Within PBEsol, La6Sb3Se2S (space group C2/m) (+3% [010] uniaxial strain) (remark: without LO-TO splitting) is found to have a highest Γ-point phonon frequency of 199 cm^-1.
Within SCAN, GeSi2 (space group I-4m2) (-1% (001) biaxial strain) is found to have an energy difference ΔE with respect to the unstrained lattice of 2.348 meV/atom and a mean in-plane stress σ_∥ (positive = tensile) of -1.797 GPa.
Ba3Cu2Cd2As4 (space group P-3m1) was studied in PBEsol, where its G_Hill equals 33.23 GPa, its aggregate Young's modulus Y (VRH) equals 83.11 GPa, its elastic stiffness coefficient c11 equals 109.1 GPa, its elastic stiffness coefficient c12 equals 34.66 GPa, its elastic stiffness coefficient c13 equals 32.27 GPa and its elastic stiffness coefficient c33 equals 86.86 GPa.
ordered Hf0.5Zr0.25Ti0.25O2 (space group Cmm2) was studied in r²SCAN+D3(BJ)-ATM, where its total (electronic + ionic) dielectric constant equals 57.
Within r²SCAN+rVV10, RhCu3Al4 (space group P4/mmm) is found to have a heat of formation of -0.4 eV atom⁻¹.
Within HSE06, Lu2NO (space group R-3m) is found to have a V/N of 13 A^3/atom.
Within AM05, ScTiRuFe (space group F-43m) (at the lattice parameters of ScZrRuFe) is found to have a magnetic moment of 0.1 μ_B/atom.
Cu3Ge (space group Pm-3m) was studied in PBEsol, where its e-ph coupling constant equals 0.319 and its mean free path of electrons at room temperature equals 12.89 nm.
Within r²SCAN+D3(BJ), AgGaP2S6 (space group C2) is found to have an average S nearest-neighbor distance of 2.032 angstrom.
AgBS2 (space group C2/c) (-2% (001) biaxial strain) was studied in r²SCAN+D3(BJ) (remark: doubtful: it relaxed to a cell whose proportions differ from the given one's by over 8%), where its softest optical mode frequency at q = 0 (negative if unstable) equals 14.71 cm^-1.
ordered Mg0.25Hg0.75S0.5Te0.5 (space group R3m) (-1% (0001) biaxial strain) was studied in MACE-MPA-0 (machine-learned potential), where its softest optical mode frequency at q = 0 (negative if unstable) equals 20.20 cm^-1.
Within HSE12s+SOC, Sc3IrGa2Al3 (space group P-62m) is found to have a density of electronic states g(E) within roughly 0.2 eV on either side of the Fermi level of 0.274 states/eV per atom.
Within DD-r²SCANH, chalcopyrite ZnSiN2 (+0.5% (001) biaxial strain) is found to have a calculated min. direct gap of 5.356 eV.
Within r2SCAN, ordered Sc0.25In0.5Al0.25N (space group Pmm2) is found to have a softest optical mode frequency at q = 0 (negative if unstable) of -181.9 cm^-1.
Zn3SeTe2 (space group Imm2) was studied in PBEsol, where its directionally averaged hole effective mass (harmonic mean) equals 0.192 m₀, its G_Hill equals 25.50 GPa, its aggregate Young's modulus Y (VRH) equals 66.17 GPa, its Poisson's ratio from the Hill-averaged bulk and shear moduli equals 0.297 and its polycrystalline longitudinal elastic wave velocity v_l equals 3.955 km s⁻¹.
Within PBEsol+D3(BJ), BeO (space group P4_2/mnm) (+2.4% biaxial strain parallel to (100), zero out-of-plane strain) is found to have a calculated electronic band gap of 6.9 eV. Experiment gives unstrained BeO (wurtzite, P63mc) a band gap of 10.6 eV.